| formula | space group | theory | remark | calculated bandgap [eV] | expt. |
|---|---|---|---|---|---|
| quartz-type gallium(III) phosphate | - | DD-r2SCANH with spin-orbit coupling | - | 9.2 | band gap = 7.1 eV |
| AgO₂Tl | No. 166 | HSE | - | 0.3 | - |
| olivine cadmium orthogermanate | - | HSE | - | 2.8 | optical gap = 3.15 eV (taken as an indirect transition, at an unstated temperature, from photoelectrolysis spectra) |
| stannite CdCu₂SiTe₄ | - | HSE | - | 1.3 | - |
| Ba₃Fe₂O₉W | No. 186 | r2SCAN+U | - | 2.7 | - |
| AlNO₂Zn₂ | No. 36 | HSE | - | 3.3 | - |
| Ba₄InO₈Sb | No. 65 | r²SCAN | - | 3.4 | - |
| Zn3V2O8 | P-1 | r2SCAN+U | - | 2.8 | Zn3V2O8 (Cmce): band gap = 2.96 eV (powder, UV-vis absorption edge with integrating sphere) |
| ZnBeO2 | Pna21 | HSE | - | 4.8 | - |
| Bi₅NaO₁₈Ta₄ | No. 8 | G0W0 with spin-orbit coupling | - | 4.3 | - |
| monoclinic dinitrogen tetraoxide | No. 14 | HSE | - | 4.2 | - |
| InKSe₂ | No. 122 | evGW0 | - | 2.9 | InKSe2 (C2/c): band gap = 2.71 eV (film, UV/visible spectroscopy) |
| strontianite (SrCO3) | Pnma | HSE06+D3 | - | 6.5 | - |
| HgSSeZn | No. 160 | G0W0 with spin-orbit coupling | - | 1.2 | - |
| Ba2Zn2Sb2O | P63/mmc | HSE | - | 1.1 | - |
| AgBiMg | No. 216 | HSE | - | 0.0 | - |
| LiNSr | No. 131 | B3LYP | - | 1.7 | - |
| Lu₄O₉Sr₃ | No. 155 | HSE | - | 4.7 | - |
| Cu₂GeHgS₃Se | No. 8 | r2SCAN+rVV10 | - | 0.2 | - |
| IO₅Sm | No. 15 | HSE | 4f levels left out | 3.3 | - |
| monoclinic copper germanium sulphide | - | DD-r2SCANH with spin-orbit coupling | - | 1.1 | band gap = 1.65 eV (powder, 295 K, quantum-efficiency edge) |
| Ga₃O₇P | No. 160 | r2SCANh | - | 5.3 | - |
| CuSiTi | No. 62 | r²SCAN | - | 0.0 | - |
| Mo₂O₆W | No. 136 | r2SCAN+U | - | 1.5 | - |
| La4Ti5Si4O22 | C2/m | r²SCAN | - | 0.0 | - |
| defect chalcopyrite cadmium gallium sulfide | No. 82 | TASK | - | 3.7 | band gap = 3.44 eV (single crystal, photoelectric measurements) |
| Sr2ZnMoO6 | I4/m | HSE | - | 3.6 | band gap = 2.7 eV (powder, diffuse reflectance) |
| O₈TiW₂ | No. 15 | r²SCAN | - | 2.8 | - |
| perovskite lanthanum scandium oxide | - | an optimally tuned hybrid with spin-orbit coupling | - | 6.4 | band gap = 6.0 eV (onset of optical conductivity) |
| 2H delafossite silver aluminium oxide | - | r²SCAN | - | 1.9 | AgAlO2 (orthorhombic β, Pna21): band gap = 2.95 eV |
| CdGa4As4S | R3m | DD-RSH-CAM with spin-orbit coupling | - | 1.3 | - |
| BaLa2ZnO5 | I4/mcm | DD-r2SCANH with spin-orbit coupling | - | 5.5 | optical gap = 4.7 eV (roughly, from a Tauc plot for an indirect gap, at an unstated temperature, by diffuse reflectance, on a powder) |